Computed values

* wurtzite cadmium telluride in P63mc, hexagonal: GW (G0W0@PBE) calculated smallest valence-to-conduction band gap at the same k-point 1.199 eV; vs lab value: CdTe (wurtzite, P63mc): band gap 1.53 eV (nanostructure, micro-photoluminescence)
* Hf2Ta3C5 in R-3m: PW91 average DOS within approximately ±0.2 eV of the Fermi level 0.255 states/eV per atom
* chalcopyrite silver indium selenide: DFT (LDA) mean atomic volume 26.7 A^3/atom; vs lab value: volume 27.27 Å³/atom (diffraction)
* AuITe2 in Pmma, orthorhombic, sheared by +3% between the [010] and [100] axes: r²SCAN+rVV10 (remark: doubtful) average DOS within approximately ±0.2 eV of the Fermi level 0.102 states/eV per atom
* zinc telluride: GW (G0W0@LDA) calculated VBM–CBM gap 1.74 eV; vs lab value: band gap 2.2 eV (sphalerite)
* AsCHf2Zr in R3m, rhombohedral: PET-MAD-S 1.6 (machine-learned potential) bulk modulus B0 123 GPa
* K3O3Sb in I-43m, cubic: SevenNet-l3i5 (machine-learned potential) mean atomic volume 22.5 A^3/atom; vs lab value: K3O3Sb (P213): volume 20.81 Å³/atom (293 K, diffraction)
* Ag2GeLi4Zn in R3m, rhombohedral, uniaxial strain ε = -0.75% along [0001]: DFT-PBE average DOS within approximately ±0.2 eV of the Fermi level 0.251 states/eV per atom
* FeMnNi6 in P4/mmm, tetragonal, uniaxial strain ε = +3.6% along [001]: MEAM (force field) mean atomic volume 11.4 A^3/atom
* AlIn3Sb4 in Pmmm, orthorhombic: DFT-PBEsol average DOS within approximately ±0.2 eV of the Fermi level 0.479 states/eV per atom
* YTOS in I4/mmm, tetragonal, at a pressure of 4 GPa: DFT-PBEsol mean atomic volume 14.2 A^3/atom
* rutile (titanium dioxide), uniaxial strain ε = -1.5% along [001]: DFT-PBEsol average strain perpendicular to the loading direction 0.509 %